| crystal | symmetry | system | theory | remark | result | expt. |
|---|---|---|---|---|---|---|
| MoSSe | - | sheet | r2SCAN | doubtful | work function 5.14 eV | - |
| La5YO9 | P3m1, No. 156 | - | LDA | - | volume 15.2 Å³/atom | - |
| cubic double perovskite Ba2CaOsO6 | - | - | LDA | - | density of states within about 0.2 eV of the Fermi level 0.688 states/eV per atom; spin polarisation near the Fermi level 9.34 %; largest spin moment on one atom 0.167 μB | - |
| Ta2NbC3 | Ima2, No. 46 | - | LDA | - | density 11.62 g/cm³; mean distance to the nearest neighbour 2.139 Å; lattice constant a 5.954 Å; lattice constant b 9.055 Å; lattice constant c 5.206 Å; mean distance from the C site to its 5 nearest neighbours 2.163 Å | - |
| ScB2As3 | Cmc2_1, No. 36 | under 16 GPa pressure | MACE-MPA-0 (machine-learned potential) | - | volume 14.7 Å³/atom | - |
| Li2HCl | R-3m | +3% uniaxial strain along [1-100] | PBEsol | - | static dielectric constant 19.1 | - |
| Sr5Mn2SbO10 | I4/mmm, No. 139 | - | r2SCAN | - | net magnetic moment 0.39 μB/atom | - |
| Co3NiCu4 | C2, No. 5 | ε_biax = +1% in the (100) plane | MACE-MPA-0 (machine-learned potential) | - | volume 11.6 Å³/atom | - |
| lacunar spinel Mo4AlS8 | F-43m, No. 216 | under 4.5 GPa pressure | PBEsol | - | density of states within about 0.4 eV of the Fermi level 0.507 states/eV per atom | - |
| layered perovskite Sr2MoO4 | - | under 4 GPa pressure | PBE | - | density of states within about 0.2 eV of the Fermi level 0.361 states/eV per atom | - |
| Nd2Co4Sn2Ge3 | Cmcm, No. 63 | - | PBE | - | lattice constant a 10.83 Å; lattice constant b 6.596 Å; lattice constant c 11.48 Å | - |
| Au3Cd | Fm-3m, No. 225 | - | r2SCAN | - | density of states within about 0.2 eV of the Fermi level 0.265 states/eV per atom | - |
| BaSrTi2O6 | Fm-3m, No. 225 | ε_biax = -3% in the (001) plane | PBE | - | energy relative to the unstrained cell 26.11 meV/atom; mean in-plane stress, positive in tension -11.58 GPa | - |
| alpha-Ti | P63/mmc | - | vdW-DF-cx | - | lowest optical phonon at the zone centre (negative if imaginary) 128.2 cm⁻¹ | - |
| TaCo2Al | P4/mmm, No. 123 | (100)-layered antiferromagnetic order | PBEsol | - | density 10.66 g/cm³; mean distance to the nearest neighbour 2.545 Å | - |
| ScInN2 | R-3m, No. 166 | under 8 GPa pressure | r2SCAN | - | computed smallest direct gap 3.336 eV | - |
| CaF2 | Fm-3m | +2% biaxial strain in the (001) plane, other dimensions held | WC | without LO-TO splitting | highest zone-center phonon frequency 329 cm-1 | unstrained CaF2 (fluorite, Fm-3m): highest zone-centre phonon 320 cm⁻¹ (Raman spectroscopy) |
| TaBGe2 | P3m1, No. 156 | - | rSCAN | - | volume 17.2 Å³/atom | - |
| Sn3ReS6Se2 | P3m1, No. 156 | - | revTPSS | doubtful: it includes the strain energy of another functional's geometry | formation energy -0.13 eV/atom | - |
| cubic Mg2Sn | - | - | PW91 | without LO-TO splitting | highest zone-center phonon frequency 202 cm-1 | highest zone-centre phonon 221 cm⁻¹ (antifluorite, ceramic, 300 K, Raman spectroscopy) |
| NaIrSi3 | I4mm, No. 107 | - | LDA | doubtful: it includes the strain energy of another functional's geometry | formation energy -0.28 eV/atom | - |
| YInGa2Al2P6 | Cm, No. 8 | ε_biax = -0.8% in the (010) plane | HSE06@PBE | - | computed band gap 2.01 eV | - |
| TiIn3O6 | R3 | - | HSE03 | - | computed band gap 0.00 eV | - |
| AuCu5Sn6 | P-3m1, No. 164 | uniaxial strain ε = -1.5% along [0001] | r2SCAN | - | computed band gap 0.00 eV | - |
| Mg4SSeTe2 | I4/mmm, No. 139 | - | PET-OMAD-S (machine-learned potential) | - | volume 22.4 Å³/atom | - |
| In2B2N3P | Cm, No. 8 | - | PBE | - | formation energy 0.07 eV/atom | - |
| Nb2CAs MAX phase | P6_3/mmc, No. 194 | ε_biax = -2.4% in the (0001) plane | r2SCAN | - | volume 14.0 Å³/atom | - |
| RuPdSi4 | R-3m, No. 166 | with the lattice vectors of RuCoSi4 | PBEsol | - | mean distance to the nearest neighbour 2.358 Å; mean distance from the Pd site to its 8 nearest neighbours 2.401 Å | - |
| PtCuTi | F-43m, No. 216 | - | PBE | - | net magnetic moment 0.31 μB/atom | - |
| WMoN | R3m, No. 160 | - | PET-OMAD-S (machine-learned potential) | - | formation energy -0.39 eV/atom | - |
| Al4P2AsSb | P-42m | - | SCAN | doubtful: it includes the strain energy of another functional's geometry | formation energy -0.53 eV/atom | - |
| HgAlO2 | R-3m, No. 166 | under 4 GPa pressure | PBEsol | - | density of states within about 0.2 eV of the Fermi level 0.350 states/eV per atom; mean Fermi velocity 3.800 10⁵ m/s | - |